With GGA-PBEsol, we obtain for tetragonal PdAgNaH4 (space group I-4m2, tetragonal) a highest zone-center phonon frequency of the computed cell of 1840 cm^-1.

With r²SCAN, we obtain for the (11-20) surface plane of delta′-NbN (6.0 Å film) a density of states within about 0.2 eV of the Fermi energy of 0.569 states/eV per atom.

With GGA-PBEsol, we obtain for bismuth substituting for tin in rhombohedral SnCSi6 (space group R3m, rhombohedral) (1 in 4) a density of states within about 0.4 eV of the Fermi energy of 0.183 states/eV per atom.

With r²SCAN, we obtain for the (11-20) surface plane of rhombohedral SnGeSTe (space group R3m, rhombohedral) (8.3 Å film) an electron affinity χ of 3.97 eV.

Calculations on Sn3SeTe2 (space group P-3m1) with PET-OMat-S (machine-learned potential) yield a formation enthalpy of -0.34 eV per atom.

Calculations on a film with its surfaces parallel to the (110) planes of AgNi (about 8 Å thick, with Li for the outermost Ag) with vdW-DF2 yield a work function φ of 3.09 eV.

Calculations on a neutral phosphorus vacancy (site 2 of 2) in orthorhombic Al5P2As2Sb (space group Imm2, orthorhombic) (30-atom cell) with r²SCAN (remark: doubtful) yield a total magnetic moment per cell of 1.009 μ_B.

With LDA, we obtain for the (100) surface plane of orthorhombic Ga2InAs3 (space group Imm2, orthorhombic) (6.1 Å film) a specific surface energy of 0.77 J/m^2.

Calculations on the (001) surface plane of monoclinic Al2Ga2SiO8 (space group C2/m, monoclinic) (14.9 Å film) with GGA-PBEsol yield an electron affinity χ of 4.89 eV.

Calculations on the (100) surface plane of stishovite (SiO2) (10.5 Å film) with RPBE yield a theoretical band gap E_g of 4.37 eV. In the lab, bulk SiO2 (P42/mnm) shows an optical gap of 8.75 eV (single crystal, 290 K, optical absorption threshold).

Calculations on a film with its surfaces parallel to the (100) planes of In3PAsSb (about 9 Å thick ({100} on the underlying tetragonal axes)) with SCAN yield an ionization potential of 4.85 eV.

With MACE-MPA-0 (machine-learned potential), we obtain for the (11-20) surface of LiGaAsI (space group R3m) (6.2 Å film) a specific surface energy of 0.33 J/m^2.

Calculations on rhombohedral CaCN2 (space group R-3m, rhombohedral) with r²SCAN yield a cell volume per atom of 14.6 Å³ per atom. When it is measured, the volume is 14.54 Å³/atom (diffraction).

Calculations on neutral tellurium on the selenium site (next to 1 Bi and 2 Sb) in a sheet of Bi2Sb2Se3Te3 (20-atom cell, from the pure elements) with PET-OMat-S (machine-learned potential) yield a defect formation enthalpy ΔH_f of 0.11 eV.

With rigid-ion Morse (force field), we obtain for the (010) surface of SiGeO4 (space group Cmmm) (15.5 Å film) a specific surface energy of 1.89 J/m^2.

Calculations on monoclinic Ga4SeS3 (space group Cm, monoclinic) with PBE+D3(BJ) yield a harmonic average of the effective mass of holes over crystal directions of 0.332 m0, a G_Hill of 20.44 GPa, a VRH-averaged elastic modulus E of 51.07 GPa and a ν_VRH of 0.249.